First-principles data

PET-OMat-S (machine-learned potential) gives ordered BaS$_{0.2}$Se$_{0.8}$ [Immm] a cell volume per atom of 36.6 Å³ per atom.

DFT (PBEsol) predicts that ordered Ge$_{0.25}$Si$_{0.75}$O$_2$ [Cmmm] (remark: without LO-TO splitting) has a top zone-centre optical mode of 900 cm⁻¹.

DFT-LDA predicts that Ni3ZnSi2 [P6/mmm] has a cell volume per atom of 12.4 Å³ per atom.

DFT-LDA gives Mg1 Se4 W1 [C2/c] a cell volume per atom of 23.5 Å³ per atom.

DFT (r2SCAN) gives Pb3 Se1 Te4 Zn2 [R3m] a cell volume per atom of 36.8 Å³ per atom.

r²SCAN+D3(BJ) gives H3 S2 [P1] a softest optical mode frequency at q = 0 (negative if unstable) of 52.38 cm⁻¹.

Measurements on B4 C1 Cl6 O1 (R3m) at ambient pressure find a = 11.15, c = 7.586 Å (292 K, diffraction). r²SCAN+D3(BJ) predicts that B4 C1 Cl6 O1 [R3m] (at a pressure of 1.5 GPa) has a unit cell dimension a of 10.52 Å, a cell length c of 7.207 Å, a density ρ of 2.049 g/cc, an average nearest-neighbour interatomic distance of 1.610 Å, a shortest C–X distance (X in the first shell) of 1.127 Å and a d$_{max}$ from C to its first coordination shell of 1.127 Å.

SG4 predicts that F1 I1 O1 Sn2 [Cmme] has a hole effective mass (harmonic mean over directions) of 1.093 m_e.

hybrid DFT (HSE06) predicts that Au5 W1 [P2/m] has a theoretical E$_{gap}$ of 0.00 eV.

PET-OMat-S (machine-learned potential) predicts that Co1 Nb1 Pt1 Si2 [I$\bar{4}$m2] has a ΔH$_f$ of -0.51 eV per atom.

DFT (r2SCAN) gives Hg1 Na2 S2 Se2 Si1 [Fmm2] (remark: without LO-TO splitting) a top zone-centre optical mode of 495 cm⁻¹.

DFT (PBEsol) gives Ag1 Au2 Co1 In2 [P$\bar{4}$m2] (remark: not the ground state) a ΔH$_f$ of 0.14 eV per atom.

DFT (PBEsol) predicts that Cl6 Pd1 Sr1 [R$\bar{3}$] has a bulk elastic modulus of 26 GPa.

vdW-DF3-opt1 predicts that NaCdP [P63/mmc] (remark: doubtful: the gap is so narrow that the bands may be inverted) has a hole effective mass (harmonic mean over directions) of 0.055 m_e.

r²SCAN+D3(BJ) gives Ge4SF6 [R3] (at 1.5 GPa) a softest optical mode frequency at q = 0 (negative if unstable) of 69.26 cm⁻¹.

PET-OMAD-S (machine-learned potential) predicts that ordered GaP$_{0.25}$Sb$_{0.75}$ [Cmmm] has a cell volume per atom of 21.5 Å³ per atom.

SCAN gives As1 Ga1 N3 Sc3 [P3m1] a cell volume per atom of 16.2 Å³ per atom.

EAM (force field) predicts that Al1 Ta8 [I4/mmm] ((001) biaxial strain, ε = -0.5%) has a softest optical mode frequency at q = 0 (negative if unstable) of 63.84 cm⁻¹.

PET-OMAD-S (machine-learned potential) predicts that Ag2 C4 K1 N4 Na1 [P2/m] has a cell volume per atom of 20.2 Å³ per atom.

vdW-DF3-opt1 gives SrSc2S2Se2 [Cccm] an effective mass of electrons of 0.79 m_e.

PET-OMat-S (machine-learned potential) gives Al1 Sr4 Zn1 [P4/mmm] a G$_H$ of 12.41 GPa, a VRH Young's modulus of 30.24 GPa, a C11 of 37.23 GPa, a C12 of 11.26 GPa, a C13 of 10.22 GPa and a C33 of 25.99 GPa.

hybrid DFT (HSE06) predicts that Zr2ZnGe [P4/mmm] has a theoretical E$_{gap}$ of 0.00 eV.

TM gives Rb2AgCl7 [I4/mmm] an effective mass of electrons of 0.39 m_e.

PET-OMat-S (machine-learned potential) gives HfNb2O4 [I41/amd] (remark: doubtful: this method may have relaxed the cell to another structure than the given one) a G$_H$ of 46.26 GPa and a VRH Young's modulus of 128.2 GPa.